crystal & space group & case & theory & remark & computed bandgap energy [eV] & experimental value \\
\hline
CuCo & Cmme, orthorhombic & - & LAK & - & 0.0 & - \\
InTlZn$_{4}$Sr$_{2}$ & R$\bar{3}$m, rhombohedral & - & PBE & - & 0.0 & - \\
chalcopyrite zinc germanium arsenide & - & -0.5% biaxial strain in the (110) plane & HSE06@PBE & - & 0.9 & unstrained ZnGeAs2 (chalcopyrite, I-42d): band gap 1.15 eV (300 K) \\
delta-tungsten mononitride & - & -1% uniaxial strain along [1-100] & r2SCAN & - & 0.0 & - \\
CuPt-ordered GaInSb$_{2}$ & - & at 2 GPa & PBE & - & 0.0 & Ga0.5In0.5Sb (alloy, F-43m) at ambient pressure: band gap 0.43 eV \\
1T-SnSe2 & P-3m1 & - & HSE06@PBE & - & 0.9 & band gap 1.02 eV \\
Al3BSb4 & Cm & - & SCAN & - & 0.0 & - \\
Si$_{3}$Ge$_{2}$Sn & Imm2, orthorhombic & +1% biaxial strain in the (001) plane & HSE06@PBE & - & 0.7 & - \\
Sn$_{2}$NiCo & Pmc2$_{1}$, orthorhombic & on the lattice of CoNiGe2 & LDA & - & 0.0 & - \\
AgO & P21/c & - & HSE06@PBE & doubtful: the step to a band edge, which was taken from another method's bands, may not hold here & 0.6 & band gap 1.0 eV (lower end of a quoted experimental range) \\
manganese sulfide & Cmc2$_{1}$, orthorhombic & +1.5% uniaxial strain along [100] & r2SCAN & - & 2.1 & - \\
FeCoPtNi & Pmmm & -0.75% biaxial strain in the (001) plane & rVV10 & - & 0.0 & - \\
Fe$_{2}$NbZr & Amm2, orthorhombic & - & r2SCAN & - & 0.0 & - \\
Ge$_{3}$SiO$_{8}$ & C2/m, monoclinic & -2.4% uniaxial strain along [100] & GLLB-SC & - & 4.5 & - \\
Ti$_{2}$PbCaO$_{5}$Te & Amm2, orthorhombic & - & HSEsol & - & 0.6 & - \\
V$_{2}$Ti$_{3}$CN$_{4}$ & R$\bar{3}$m, rhombohedral & -2.4% uniaxial strain along [11-20] & PBEsol & - & 0.0 & - \\
wurtzite silicon carbide & - & +1% biaxial strain in the (0001) plane & GW (G0W0@LDA) & - & 3.3 & unstrained SiC (2H, P63mc): band gap 3.2 eV \\
Mo$_{2}$SeS$_{3}$ & - & sheet, -0.8% biaxial strain in its plane & HSE03 & - & 2.2 & - \\
zinc-blende SiGe & F$\bar{4}$3m, cubic & - & GW (G0W0@PBE) & - & 1.0 & Si0.5Ge0.5 (alloy, amorphous): optical gap 1.45 eV (film, hydrogenated a-Si,Ge:H, about 50 at.% Ge, glow discharge, Tauc plot) \\
VAlS$_{4}$ & I$\bar{4}$, tetragonal & - & PBEsol & - & 0.6 & - \\
Ti$_{2}$SiGe & Pmma, orthorhombic & -1% biaxial strain in the (010) plane & PBEsol & - & 0.0 & - \\
NbCuO$_{3}$ & R$\bar{3}$c, rhombohedral & -3.6% uniaxial strain along [1-100], other dimensions held & LDA & - & 0.3 & unstrained NbCuO3 (C2/m): band gap 1.89 eV (powder, diffuse reflectance) \\
TiCoK$_{2}$O$_{4}$ & Pmm2, orthorhombic & at 12 GPa & PBE & - & 0.0 & - \\
ZnMg$_{3}$O$_{4}$ & Cmmm, orthorhombic & - & PBE & - & 3.3 & - \\
dolomite (MgCaC$_{2}$O$_{6}$) & - & -3.6% biaxial strain in the (0001) plane & HSE06@PBE & - & 7.2 & - \\
TaLaN$_{2}$F$_{2}$ & Cmc2$_{1}$, orthorhombic & - & HSE06@PBE & - & 3.8 & - \\
Pb$_{3}$Sn$_{3}$Si$_{2}$ & P3m1, trigonal & +2% uniaxial strain along [1-100], other dimensions held & HSE06 & doubtful: the step to a band edge, which was taken from another method's bands, may not hold here & 0.0 & - \\
ZnMgO$_{2}$ & Pmn2$_{1}$, orthorhombic & - & LDA & - & 1.7 & ZnMgO2 (alloy, P63mc): band gap 4.5 eV (film) \\
SnCdO$_{2}$ & P4mm, tetragonal & at 1 GPa & LDA & - & 0.3 & - \\
Cd3Se2Te & P3m1 & - & B3LYP & - & 1.1 & - \\
PbBeF$_{4}$ & Pnma, orthorhombic & at 0.5 GPa & HSE06@PBE & - & 6.6 & - \\
Bi4Sb2Te9 & C2/m & - & HSE06@PBE & - & 0.4 & - \\